Formula  Space group  System  Method  Atomic volume [Å³ per atom]  measured
Na2MgCd  P63/mmc  -  MACE-MPA-0 (machine-learned potential)  28.9  -
PbCdS2  P4/mmm  at 6 gigapascals  CHGNet 0.3.0 (machine-learned potential)  22.2  -
Hf3ZrO8  P-4m2  -  PBE  11.4  -
ZrFe4Al8  I4/mmm  ferromagnetic  PBEsol  13.7  -
Ba2F2ClI  P4mm  [110] axis strained uniaxially by -1%  PBEsol  26.1  -
Si  C2/m  [100] axis strained uniaxially by +1.2%  Tersoff (force field)  21.1  unstrained Si (Fd-3m): volume = 20.02 Å³/atom (300 K, diffraction)
HfWN2  P-3m1  -  PBEsol  10.7  -
Cd2SeTe  P3m1  at 8 GPa  PBEsol  27.7  -